We ran MVS on Nb2 Si1(100) (I4/mcm) (9.2 Å film) and found that its N(E) within ~0.2 eV of EF is 0.753 states/eV per atom.
When As4 Nb5 Pd4(110) (I4/m) (22.2 Å film) is calculated with GGA-PBEsol, the N(E) within ~0.2 eV of EF is 0.480 states/eV per atom.
When a thin (110)-oriented layer of Nb4 Rh1 Ta3 (about 9 Å thick) is calculated with r²SCAN, the N(E) within ~0.2 eV of EF is 1.138 states/eV per atom.
We ran GGA-PBEsol on a thin (110)-oriented layer of Mn3 Mo1 Ti2 (about 8 Å thick, with Co for the outermost Mn) and found that its N(E) within ~0.2 eV of EF is 0.753 states/eV per atom.
When Ge1 Ni3 (I4/mmm) is calculated with r²SCAN, the N(E) within ~0.2 eV of EF is 0.644 states/eV per atom and the mean Fermi velocity ⟨vF⟩ is 3.782 10⁵ m/s.
When Ni(110) (6.1 Å film) is calculated with r²SCAN, the N(E) within ~0.2 eV of EF is 1.431 states/eV per atom, the DOS spin polarization near EF is -80.32 % and the highest spin moment of any atom is 0.832 μB.
We ran r²SCAN on a (11-20) film of BaPdAgZn (about 9 Å thick) and found that its N(E) within ~0.2 eV of EF is 0.337 states/eV per atom.
We ran HSE on Fe1 Mn2 (C2/m) and found that its N(E) within ~0.2 eV of EF is 0.741 states/eV per atom.
We ran r²SCAN on a thin (001)-oriented layer of Ir1 Nb1 (about 10 Å thick, with Ta for the outermost Nb) and found that its N(E) within ~0.2 eV of EF is 0.681 states/eV per atom.
When a thin (001)-oriented layer of Ni1 Ru1 Si1 (about 10 Å thick (on the ordered crystal's own axes), with Co for the outermost Ni) is calculated with GGA-PBEsol, the N(E) within ~0.2 eV of EF is 0.909 states/eV per atom, the DOS spin polarization near EF is -23.94 % and the highest spin moment of any atom is 1.469 μB.
We ran GGA-PBEsol on ordered Hf0.5Ti0.5N(10-10) (P-3m1) (3.6 Å film) and found that its N(E) within ~0.2 eV of EF is 0.614 states/eV per atom.
When B2 C1 Ni2 Y1(100) (I4/mmm) (7.0 Å film) is calculated with GGA-PBEsol, the N(E) within ~0.2 eV of EF is 0.486 states/eV per atom.
When the (10-11) surface of Fe4Ni (R-3m) (4.2 Å film) is calculated with BEEF-vdW, the N(E) within ~0.2 eV of EF is 1.084 states/eV per atom, the DOS spin polarization near EF is -71.21 % and the highest spin moment of any atom is 2.848 μB.
We ran r²SCAN on a (010) film of Bi5Sb7 (about 13 Å thick ({11-20} on the underlying hexagonal axes), with Sn for the outermost Sb) and found that its N(E) within ~0.2 eV of EF is 0.346 states/eV per atom.
When N1 Ti2 Zn1(001) (Cmcm) (8.3 Å film) is calculated with MS-B86bl, the N(E) within ~0.2 eV of EF is 0.662 states/eV per atom.
When Al8 Ru1(101) (I4/mmm) (14.2 Å film) is calculated with r2SCAN-L, the N(E) within ~0.2 eV of EF is 0.435 states/eV per atom.
We ran rev-vdW-DF2 on Mg2 Pd2 Sc1(11-20) (P-3m1) (9.0 Å film) and found that its N(E) within ~0.2 eV of EF is 0.581 states/eV per atom.
When Ca1 P1 Rh1 (I4_1md) is calculated with HSE, the N(E) within ~0.2 eV of EF is 0.371 states/eV per atom.
We ran HSE on Te1 Ti3(111) (Pm-3m) (11.8 Å film) and found that its N(E) within ~0.2 eV of EF is 0.701 states/eV per atom.
When ε-Ti2N (P4_2/mnm) is calculated with GGA-PBEsol, the N(E) within ~0.2 eV of EF is 0.476 states/eV per atom.
When Ba1 Ga1 Pd2(010) (Pmmn) (13.9 Å film) is calculated with GGA-PBEsol, the N(E) within ~0.2 eV of EF is 0.470 states/eV per atom.
When Cr1 Mo1 N4 Ta2(11-20) (P-6m2) (5.7 Å film) is calculated with GGA-PBEsol (remark: doubtful), the N(E) within ~0.2 eV of EF is 0.457 states/eV per atom and the DOS spin polarization near EF is -13.41 %.
We ran r2SCAN+rVV10 on Ga1 Ir1 V1(10-10) (P-62m) (6.2 Å film) (remark: doubtful: the cells may be in different spin or electronic states, so their differences needn't come from the stated change) and found that its N(E) within ~0.2 eV of EF is 0.630 states/eV per atom.
We ran HSE12s on Co1 Ge1 V1(100) (Pnma) (14.9 Å film) and found that its N(E) within ~0.2 eV of EF is 0.335 states/eV per atom.
When Er1 Ge1 Ti1 (P4/nmm) is calculated with r2SCAN+SOC, the N(E) within ~0.2 eV of EF is 1.281 states/eV per atom, the highest spin moment of any atom is 2.570 μB and the maximum absolute local orbital moment is 2.221 μB. When it is measured, the ordered moment is 8.6 μB (for Er, give or take 0.2, at 2 K, by neutron diffraction, on a powder).
When the (100) surface of Y2Pt2In3 (C2/m) (9.5 Å film) is calculated with HISS+SOC, the N(E) within ~0.2 eV of EF is 0.487 states/eV per atom.
We ran rMS-RPBEl on Pd2 W1(100) (Immm) (5.5 Å film) and found that its N(E) within ~0.2 eV of EF is 0.505 states/eV per atom.
When the (11-20) surface of Ru (R-3m) (4.0 Å film) is calculated with HSE, the N(E) within ~0.2 eV of EF is 0.785 states/eV per atom.
We ran GGA-PBEsol on Ga3 Ge2 Pt1 Sr3 (P-62m) (remark: doubtful) and found that its N(E) within ~0.2 eV of EF is 0.365 states/eV per atom.
When Sn1 V2(101) (I4/mmm) (12.1 Å film) is calculated with r²SCAN, the N(E) within ~0.2 eV of EF is 0.877 states/eV per atom.
We ran MVS on Ag1 S2 (Fmmm) and found that its N(E) within ~0.2 eV of EF is 0.147 states/eV per atom.
We ran r2SCAN+D3(BJ) on a two-dimensional crystal of Sb1 Se1 (C2/m) (3 layers) and found that its N(E) within ~0.2 eV of EF is 0.049 states/eV per atom.